At the optPBE-vdW level, AlB2N3 (space group P3m1) (+1% uniaxial deformation along [11-20]) shows a calculated bandgap energy of 3.23 eV.
According to MS-PBEl, LaPt2Al2B (space group P4/mmm) has a near-Fermi-level density of states (DOS, window half-width ≈ 0.2 eV) of 0.547 states/eV per atom.
At the evGW0@r2SCAN level, Ag2In2SeS3 (space group C2) (+1.5% biaxial strain parallel to (001)) shows a calculated direct band gap of 1.153 eV.
As measured, unstrained AgAlS2 (chalcopyrite, I-42d) has a band gap of 3.13 eV. At the HLE17 level, AgAlS2 (space group R-3m) (-1.2% uniaxial strain along [1-100]) shows a calculated bandgap energy of 2.35 eV.
According to r2SCANh, HfZrS4 (space group P2/m) (-0.8% biaxial strain in the (001) plane) has a calculated bandgap energy of 1.67 eV.
At the PBEsol level, Rb6H4IBr (space group C2/m) shows a conduction-band effective mass of 0.46 m₀.
At the MACE-MPA-0+D3(BJ) (machine-learned potential) level, RuO4 (space group C2/c) (3 GPa) shows a lowest zone-center optical phonon frequency (negative if imaginary) of 68.24 cm⁻¹.
According to r2SCAN, Ga2Al4PNAs4 (space group Cm) has a formation enthalpy of -0.57 eV/atom.
According to r2SCAN, AuLaO2 (space group R-3m) (keeping the AgLaO2 lattice) has a mean NN distance of 2.130 Å and an average Au-site bond length (2 nearest neighbors) of 2.025 Å.
According to r2SCAN, Hf2N (space group P-3m1) has a near-Fermi-level density of states (DOS, window half-width ≈ 0.2 eV) of 0.671 states/eV per atom and a Fermi velocity averaged over the Fermi surface of 3.483 10⁵ m/s.
At the PBEsol+SOC level, Mn2STe (space group Pmn21) (at 1.5 GPa) shows a largest single-site spin moment (m_max) of 4.312 Bohr magnetons and a largest magnitude of the atomic orbital moment μL of 0.025 Bohr magnetons.
At the HSE06 level, TaIrNi (space group P63/mmc) shows a calculated bandgap energy of 0.00 eV.
At the SevenNet-l3i5 (machine-learned potential) level, IrRuO4 (space group Cmmm) (superlattice, 1/1 stacking) shows a Debye temperature from elastic wave velocities of 431.5 K.
At the r2SCAN level, Ta2NbWS6 (space group R3) shows a near-Fermi-level density of states (DOS, window half-width ≈ 0.2 eV) of 0.585 states/eV per atom, an elastic stiffness c11 of 88.58 GPa, an elastic stiffness c12 of 205.9 GPa, an elastic stiffness c13 of 139.0 GPa, an elastic stiffness c33 of 239.4 GPa and an elastic stiffness c44 of 113.6 GPa.
At the PBEsol level, BaGa2Se2Te2 (space group Cccm) (remark: doubtful) shows a static relative permittivity of 11.9.
At the HSE06 level, full-Heusler Co2FeAl (-1.2% uniaxial deformation along [001]) (remark: without LO-TO splitting) shows a highest Γ-point phonon frequency of 356 cm⁻¹.
According to r2SCAN+rVV10, BeCu2GeTe4 (space group I-42m) has a formation enthalpy of -0.17 eV/atom.
At the mBJ level, Mg2SnS3 (space group P-3m1) shows a conduction-band effective mass of 0.50 m₀.
In the lab, BaCd2P2 (P-3m1) shows a band gap of 1.46 eV (powder, photoluminescence). At the DSH level, BaCd2P2 (space group P-3m1) shows a calculated bandgap energy of 1.35 eV.
At the PET-MAD-S 1.6 (machine-learned potential) level, LiBeP (space group P-6m2) shows a Voigt–Reuss–Hill shear modulus of 33.06 GPa, a VRH-averaged elastic modulus E of 83.99 GPa, an elastic stiffness c11 of 215.7 GPa, an elastic stiffness c12 of 58.52 GPa, an elastic stiffness c13 of -2.71 GPa and an elastic stiffness c33 of 87.95 GPa.
At the HSE06 level, Au3Si (space group P6_3/mmc) shows a calculated bandgap energy of 0.00 eV.
According to r2SCAN, LaPt3Zn2 (space group P6/mmm) has a unit-cell parameter a of 5.591 Å, a c-axis length of 3.983 Å, a density ρ of 13.16 g/cm3 and a mean NN distance of 2.674 Å.
At the SevenNet-l3i5 (machine-learned potential) level, NiAg2SnTe4 (space group I-42m) shows an elastic stiffness c44 of 12.83 GPa, a Poisson's ratio νH in the Hill approximation of 0.419, a longitudinal acoustic velocity (polycrystalline average) of 3.067 km s⁻¹, a S-wave velocity of the polycrystalline material of 1.145 km s⁻¹ and a Debye temperature from elastic wave velocities of 123.6 K.
According to SevenNet-0 (machine-learned potential), VMoC2 (space group R3m) (remark: without LO-TO splitting) has a highest Γ-point phonon frequency of 630 cm⁻¹.